Calculated properties

| Crystal | Symmetry | Case | Functional | Remark | Result | experiment |
|---|---|---|---|---|---|---|
| rhombohedral GaIn₇AsSb₇ | R3m, No. 160 | - | PET-OMat-S (machine-learned potential) | - | minimum optical phonon frequency ω_min at the Γ point (imaginary modes negative) 15.57 cm⁻¹ | - |
| rhombohedral AlScLa₂O₆ | R3̄, No. 148 | - | DFT-LDA | - | direction-averaged optical dielectric constant 4.983; isotropically averaged refractive index n(λ → ∞) 2.232; extraordinary minus ordinary refractive index -0.069 | - |
| rhombohedral GaInMg₃O₆ | R3m, No. 160 | -1.5% uniaxial deformation along [0001] | DFT (PBEsol) | - | a-axis lattice constant 3.342 Å; c 40.03 Å; density 4.548 g/cm³; mean nearest-neighbour distance 1.961 Å; d_min(O–first shell) 1.910 Å; longest O–neighbour distance in the first coordination sphere 2.194 Å | - |
| wurtzite CuI | - | - | DFT (PBE) | doubtful | low-frequency dielectric constant 7.7 | CuI (F-43m): static permittivity 6.5 (experimental value quoted from Hanson et al.) |
| orthorhombic ZrSi₂O₆ | C222, No. 21 | biaxially strained by +1.5% in the (001) plane | DFT (PBE) | doubtful | harmonic average of the effective mass of holes over crystal directions 2.027 m0 | - |
| PbSrNb2O6 | P4/mmm | - | SevenNet-0 (machine-learned potential) | - | E_form -2.39 eV per atom | - |
| trigonal TiO₂ | P3₂21, No. 154 | - | rev-vdW-DF2 | - | volume 16.9 Å³ per atom | TiO2 (P42/mnm): volume 10.38 Å³/atom (diffraction) |
| monoclinic AlSc₃GaN₅ | Cm, No. 8 | - | DFT (PBEsol) | - | calculated E_g 0.71 eV | - |
| trigonal Ti₂ZrBa₃O₉ | P3̄m1, No. 164 | - | r2SCAN+rVV10 | - | calculated E_g 2.54 eV | - |
| K6ZnS4 | P63mc | - | r2SCAN meta-GGA | - | density 2.244 g/cm³; mean nearest-neighbour distance 2.819 Å; a-axis lattice constant 9.790 Å; c 7.634 Å; avg. 1NN shell distance (S site) 2.415 Å | a = 9.779, c = 7.623 Å (powder X-ray diffraction) |
| cubic BiRbCs₂F₆ | Fm3̄m, No. 225 | - | HSE06@PBE | - | calculated E_g (direct) 6.277 eV | - |
| rhombohedral ordered In₀.₄Ga₀.₆N | R3m, No. 160 | - | DFT-LDA | - | volume 12.8 Å³ per atom | - |
| rhombohedral AgSbTeSe | R3m, No. 160 | fixed AuSbTeSe cell | r2SCAN meta-GGA | - | mean nearest-neighbour distance 2.884 Å; Ag-site bond length averaged over the 6 nearest neighbours 2.898 Å | - |
| monoclinic SnGeSiN₄ | Cm, No. 8 | - | PET-OMat-S+D3(BJ) (machine-learned potential) | - | minimum optical phonon frequency ω_min at the Γ point (imaginary modes negative) 105.2 cm⁻¹ | - |
| cubic W₄Li₃O₁₂ | Im3̄m, No. 229 | - | DFT-LDA | - | density of states within about 0.4 eV of the Fermi energy 0.167 states/eV per atom | - |
| MoZr2TiSi8 | Amm2 | +3.6% shear strain between [100] and [001] | r2SCAN meta-GGA | - | density of states within about 0.4 eV of the Fermi energy 0.415 states/eV per atom; elastic strain energy 6.081 meV atom⁻¹; σ_shear 3.546 GPa | - |
| FeAsS | P21/c | +1% biaxial strain in the (100) plane | DFT (PBEsol) | - | longest As–neighbour distance in the first coordination sphere 2.406 Å; relative change in the (100) interplanar spacing -0.321 % | - |
| thortveitite-type Mg₂As₂O₇ | - | +3% biaxial strain in (010), no Poisson relaxation | PET-OMat-S (machine-learned potential) | - | elastic strain energy 15.65 meV atom⁻¹; average in-plane stress (tensile positive) 6.335 GPa | - |
| tetragonal ZrHfBa₂O₆ | P4/mmm, No. 123 | - | DFT (PBE) | doubtful | harmonic average of the effective mass of holes over crystal directions 1.218 m0 | - |
| monoclinic AlGa₅P₅As | Cm, No. 8 | biaxially strained by -1% in the (001) plane | HSE06@PBE | - | calculated E_g (direct) 1.574 eV | - |
| tetragonal ordered Sn₀.₅Ge₀.₅Pb₃ | P4̄2m, No. 111 | biaxially strained by +0.75% in the (001) plane | PET-MAD-S 1.6 (machine-learned potential) | - | volume 38.4 Å³ per atom | - |
| trigonal ordered In₀.₇₅Ga₀.₂₅Se | P3m1, No. 156 | biaxially strained by +2% in the (0001) plane | PBE+D3(BJ) | - | relative change in the (0001) interplanar spacing -1.338 % | - |
| Ta2CN | P-6m2 | - | r2SCAN meta-GGA | - | density of states within about 0.4 eV of the Fermi energy 0.486 states/eV per atom; energy per atom referenced to the Imm2-ordered phase with 62% unlike pairs -6.641 meV atom⁻¹ | - |
| trigonal Na₃Cl₂I | P3̄m1, No. 164 | biaxially strained by +0.8% in the (0001) plane | DFT (PBE) | - | volume 26.9 Å³ per atom | - |
| pre-perovskite TiPbO₃ | - | biaxially strained by -0.75% in the (001) plane | PET-MAD-S 1.6 (machine-learned potential) | - | elastic strain energy 0.508 meV atom⁻¹; average in-plane stress (tensile positive) -0.752 GPa | - |
| orthorhombic Ti₃Ca₂BaO₉ | Cmmm, No. 65 | - | DFT (PBEsol) | - | a-axis lattice constant 5.520 Å; b lattice parameter 16.48 Å; c 3.893 Å; density 4.736 g/cm³; mean nearest-neighbour distance 2.086 Å; d_min(Ti–first shell) 1.920 Å | - |
| cubic Laves phase Ir₂Y | - | biaxially strained by -1.5% in the (001) plane | r2SCAN meta-GGA | - | density of states within about 0.2 eV of the Fermi energy 0.560 states/eV per atom; elastic strain energy 7.983 meV atom⁻¹; average in-plane stress (tensile positive) -4.780 GPa | - |
| Sc2In2AlN5 | R3m | - | DFT (PBEsol) | - | a-axis lattice constant 3.163 Å; c 38.67 Å; density 6.192 g/cm³; mean nearest-neighbour distance 2.214 Å; d_min(Sc–first shell) 2.216 Å; longest Sc–neighbour distance in the first coordination sphere 2.242 Å | - |
| cubic Hf₂YKO₆ | Fm3̄m, No. 225 | fixed KLaHf₂O₆ cell | DFT (PBE) | doubtful | harmonic average of the effective mass of holes over crystal directions 1.342 m0 | - |
| Ge | P43212 | +2.4% uniaxial strain along [110] | DFT (PBE) | - | average Poisson strain -0.601 % | - |
| rhombohedral AlInPSb | R3m, No. 160 | - | SevenNet-0 (machine-learned potential) | - | volume 28.4 Å³ per atom | - |
| rhombohedral AlBiO₃ | R3m, No. 160 | biaxially strained by +1.5% in the (0001) plane | PET-OMat-S (machine-learned potential) | - | elastic strain energy 5.418 meV atom⁻¹; average in-plane stress (tensile positive) 4.862 GPa | - |